high quartz (SiO2): calculated and measured properties

### Lattice constant c
| source | value | notes |
|---|---|---|
| PBEsol | 5.566 Å | calculated |
| LDA | 5.529 Å | calculated |
| r2SCAN | 5.544 Å | calculated |
| HSE06 | 5.542 Å | calculated |
| PBE | 5.588 Å | calculated |
| expt. | 5.457 Å | high quartz |
| expt. | 5.47 Å | high quartz (hexagonal), high-temperature form |

### Volume
| source | value | notes |
|---|---|---|
| SevenNet-l3i5 (machine-learned potential) | 14.02 Å³/atom | calculated |
| vdW-DF-cx | 13.89 Å³/atom | calculated |
| PET-MAD-S 1.6 (machine-learned potential) | 13.67 Å³/atom | calculated |
| SCAN+rVV10 | 13.55 Å³/atom | calculated |
| PET-MAD-S 1.6+D3(BJ) (machine-learned potential) | 13.59 Å³/atom | calculated |
| SevenNet-l3i5+D3(BJ) (machine-learned potential) | 13.85 Å³/atom | calculated |
| RPBE | 14.17 Å³/atom | calculated |
| AM05 | 13.85 Å³/atom | calculated |
| BLYP | 14.21 Å³/atom | calculated |
| PBEsol+D3(BJ) | 13.65 Å³/atom | calculated |
| HSE06 | 13.67 Å³/atom | calculated |
| Tersoff (force field) | 14.28 Å³/atom | calculated |
| MACE-MPA-0+D3(BJ) (machine-learned potential) | 13.81 Å³/atom | calculated |
| LDA | 13.47 Å³/atom | calculated |
| expt. | 13.23 Å³/atom | diffraction |